With r2SCAN meta-GGA, we obtain for FeNi2Rh3 [Cmmm, No. 65] an atomic volume of 12.7 Å³/atom.
Calculations on TiAlSn [P4/nmm, No. 129] with r2SCAN meta-GGA yield an atomic volume of 19.4 Å³/atom.
With r2SCAN+U, we obtain for Ba7BiCu4Ir4O24 [P-4, No. 81] an atomic volume of 13.4 Å³/atom.
Calculations on SmTc2Si2 [I4/mmm] (no spin) with r2SCAN meta-GGA yield an atomic volume of 17.5 Å³/atom.
Calculations on LaRhAsO [P4/nmm] with r2SCAN meta-GGA yield an atomic volume of 18.3 Å³/atom.
With HSEsol, we obtain for CuZrNS [R-3m, No. 166] an atomic volume of 13.9 Å³/atom.
Calculations on AgMgGe22O46 [P-1, No. 2] with r2SCANh yield an atomic volume of 9.7 Å³/atom.
With r2SCAN meta-GGA, we obtain for ErWO4Cl [C2/m, No. 12] an atomic volume of 16.9 Å³/atom.
Calculations on CsBa4Nb13O22 [I4mm, No. 107] with r2SCAN meta-GGA yield an atomic volume of 13.9 Å³/atom.
With r2SCAN meta-GGA, we obtain for Al3RuO6 [R-3, No. 148] an atomic volume of 9.1 Å³/atom.
With r2SCAN meta-GGA, we obtain for CaCu2O4 [I41/a] an atomic volume of 10.9 Å³/atom.
Calculations on Ga4Ir5SiO20 [Cmmm, No. 65] with r2SCAN meta-GGA yield an atomic volume of 10.2 Å³/atom.
Calculations on CaAlTaO5 [P21/c] with r2SCAN meta-GGA yield an atomic volume of 12.6 Å³/atom. Measurements on it find a volume of 12.47 Å³/atom (170 K, diffraction).
With r2SCAN meta-GGA, we obtain for Mn2Al [I4/mmm, No. 139] an atomic volume of 13.5 Å³/atom.
With DFT (PBEsol), we obtain for Mo3C [P4/nmm, No. 129] an atomic volume of 12.8 Å³/atom.
With r2SCAN meta-GGA, we obtain for ScZr3Ru4Te4 [P-43m, No. 215] an atomic volume of 20.8 Å³/atom.
Calculations on NaCeGe2N4 [I-4, No. 82] with r2SCAN meta-GGA yield an atomic volume of 13.3 Å³/atom.
Calculations on Y4PoTe5 [F222] with r2SCAN+rVV10 yield an atomic volume of 35.0 Å³/atom.
Calculations on LiMgMo2N4 [P-3m1, No. 164] with r2SCAN meta-GGA yield an atomic volume of 9.6 Å³/atom.
Calculations on HfTa3C3Bi2 [P3m1, No. 156] with r2SCAN+rVV10 yield an atomic volume of 16.4 Å³/atom.
Calculations on NiTi(BO3)2 [R-3, No. 148] with r2SCAN+U yield an atomic volume of 9.0 Å³/atom.
Calculations on beta-As2Te3 [R-3m, No. 166] with r2SCAN+rVV10 yield an atomic volume of 28.3 Å³/atom. As measured, As2Te3 (C2/m) has a volume of 28.25 Å³/atom (diffraction).
With r2SCAN meta-GGA, we obtain for Ac5RuS4 [I4/m, No. 87] an atomic volume of 29.1 Å³/atom.
With DFT (PBEsol), we obtain for BiPd2RhTe2 [Pnma] an atomic volume of 20.9 Å³/atom.
With r2SCAN meta-GGA, we obtain for SnTe [Pnma, No. 62] an atomic volume of 33.7 Å³/atom. When SnTe (Fm-3m) is measured, the volume is 31.11 Å³/atom (diffraction).
Calculations on Pt7Al [Fm-3m, No. 225] with r2SCAN meta-GGA yield an atomic volume of 15.1 Å³/atom.
With r2SCAN meta-GGA, we obtain for Mg4InTe30O65 [R-3, No. 148] an atomic volume of 14.6 Å³/atom.
Calculations on Ag12Ir11AsS24 [P-3m1, No. 164] with r2SCANh yield an atomic volume of 19.7 Å³/atom.
With r2SCAN meta-GGA, we obtain for CsNa2Ba2H5Cl2 [I4/mmm, No. 139] an atomic volume of 21.1 Å³/atom.
Calculations on TiIrGe [F-43m, No. 216] with r2SCAN meta-GGA yield an atomic volume of 17.3 Å³/atom.
Calculations on Pb2Al6SnSi6O24 [P-3, No. 147] with r2SCAN meta-GGA yield an atomic volume of 13.8 Å³/atom.
With r2SCAN meta-GGA, we obtain for Hf2BN [P-6m2, No. 187] an atomic volume of 12.4 Å³/atom.